Band gap, by material and method

MgO (Fm-3m)
- calculated, GW (G0W0 from PBE): 7.21 eV
- calculated, PBE0: 7.24 eV
- calculated, DFT-PBEsol: 4.64 eV
- calculated, GW (G0W0 from r²SCAN): 7.75 eV
- calculated, DFT-HSE06: 6.54 eV
- expt.: 7.8 eV (magnesia)
- expt.: 8.0 eV (NaCl type)
- expt.: 7.77 eV (reflectance)

chalcopyrite AgFeSe2 (I-42d)
- calculated, DFT-r2SCAN: 0.67 eV
- calculated, DFT (LDA): 0.00 eV
- calculated, DFT-PBE: 0.10 eV
- calculated, mBJ: 1.01 eV
- calculated, DFT-HSE06: 1.69 eV
- expt.: 0.23 eV (chalcopyrite)

HoNi2B2C (I4/mmm)
- calculated, DFT-r2SCAN: 0.00 eV
- calculated, DFT-PBEsol: 0.00 eV
- calculated, DFT-HSE06: 0.00 eV
- calculated, PBEsol+SOC: 0.00 eV
- calculated, mBEEF: 0.00 eV
- expt.: 0 eV (a metal, no gap)

Zn3As2 (I41/acd)
- calculated, DFT-HSE06: 1.00 eV
- calculated, r²SCAN+rVV10: 0.57 eV
- expt.: 1.0 eV